PET-OMat-S (machine-learned potential) predicts that Al3NP2 (P3m1) has an isotropic shear modulus μ (Hill approximation) of 45.39 GPa, an E_Hill of 117.5 GPa, an elastic stiffness constant C11 of 147.7 GPa, an elastic stiffness constant C12 of 59.54 GPa, an elastic stiffness constant C13 of 59.84 GPa and an elastic stiffness constant C33 of 213.7 GPa.
PET-MAD-S 1.6 (machine-learned potential) gives Ba2Ti2N3F3 (Cm) an isotropic shear modulus μ (Hill approximation) of 52.24 GPa and an E_Hill of 128.5 GPa.
PET-OMat-S (machine-learned potential) gives rhombohedral GeSe an isotropic shear modulus μ (Hill approximation) of 21.45 GPa, an E_Hill of 53.49 GPa, an elastic stiffness constant C11 of 80.72 GPa, an elastic stiffness constant C12 of 22.39 GPa, an elastic stiffness constant C13 of 25.07 GPa and an elastic stiffness constant C33 of 35.31 GPa.
GGA-PBEsol predicts that 2H-SiGe has an isotropic shear modulus μ (Hill approximation) of 55.95 GPa, an E_Hill of 136.7 GPa, a relative total energy (I-4m2 phase taken as zero) of 20.89 meV per atom, a Poisson's ratio (Hill) of 0.222 and a calculated Vickers hardness (empirical relation) of 8.448 GPa.
PET-OMat-S (machine-learned potential) gives GaBP2 (P3m1) an isotropic shear modulus μ (Hill approximation) of 74.24 GPa, an E_Hill of 179.2 GPa, an elastic stiffness constant C11 of 183.4 GPa, an elastic stiffness constant C12 of 53.11 GPa, an elastic stiffness constant C13 of 40.68 GPa and an elastic stiffness constant C33 of 297.6 GPa.
PET-OMAD-S (machine-learned potential) gives hexagonal-diamond Ge (P63/mmc) an isotropic shear modulus μ (Hill approximation) of 41.85 GPa, an E_Hill of 102.0 GPa, an elastic stiffness constant C11 of 119.8 GPa, an elastic stiffness constant C12 of 33.97 GPa, an elastic stiffness constant C13 of 26.68 GPa and an elastic stiffness constant C33 of 129.0 GPa. As measured, Ge (Fd-3m) has a shear modulus of 55.3 GPa and a Young's modulus of 133 GPa (single crystal, 298 K, whisker, along its axis).
MACE-MPA-0 (machine-learned potential) gives MgSnN2 (P3m1) an isotropic shear modulus μ (Hill approximation) of 53.39 GPa, an E_Hill of 138.9 GPa, an elastic stiffness constant C11 of 201.4 GPa, an elastic stiffness constant C12 of 98.29 GPa, an elastic stiffness constant C13 of 68.04 GPa and an elastic stiffness constant C33 of 181.7 GPa.
MACE-MPA-0 (machine-learned potential) predicts that In4AlP4As (Imm2) has an isotropic shear modulus μ (Hill approximation) of 29.52 GPa, an E_Hill of 77.65 GPa, a Poisson's ratio (Hill) of 0.316, a calculated Vickers hardness (empirical relation) of 4.457 GPa, a polycrystalline longitudinal elastic wave velocity vl of 4.990 km/s and a polycrystalline transverse sound velocity of 2.591 km/s.
PET-OMat-S (machine-learned potential) predicts that LiLaCdP2 (Pmmm) has an isotropic shear modulus μ (Hill approximation) of 32.28 GPa, an E_Hill of 81.59 GPa, a Poisson's ratio (Hill) of 0.264, a polycrystalline longitudinal elastic wave velocity vl of 4.376 km/s, a polycrystalline transverse sound velocity of 2.478 km/s and a ΘD (elastic) of 301.1 K.
GGA-PBE predicts that GaAlBi2 (P-4m2) (on the lattice of GaAlSb2) (remark: doubtful) has an isotropic shear modulus μ (Hill approximation) of 17.65 GPa, an E_Hill of 48.14 GPa, an elastic stiffness constant C11 of 84.17 GPa, an elastic stiffness constant C12 of 42.33 GPa, an elastic stiffness constant C13 of 49.77 GPa and an elastic stiffness constant C33 of 76.97 GPa.
GGA-PBEsol predicts that wurtzite AlN has an isotropic shear modulus μ (Hill approximation) of 119.1 GPa, an E_Hill of 298.2 GPa, an elastic stiffness constant C11 of 378.6 GPa, an elastic stiffness constant C12 of 136.4 GPa and an elastic stiffness constant C13 of 106.7 GPa. In experiments on it, the shear modulus is 127 GPa (ceramic, hot pressed, 1% porosity), the Young's modulus is 300 GPa (technical ceramic, density 3.0 g/cm3), the C11 is 410 GPa, the C12 is 149 GPa (wurtzite, 298 K) and the C13 is 99 GPa.
PET-OMat-S (machine-learned potential) gives FeRu (Pm-3m) (remark: not the ground state) an isotropic shear modulus μ (Hill approximation) of 91.36 GPa, an E_Hill of 235.0 GPa, an elastic stiffness constant C11 of 243.8 GPa, an elastic stiffness constant C12 of 152.7 GPa, an elastic stiffness constant C44 of 145.1 GPa and a Poisson's ratio (Hill) of 0.286.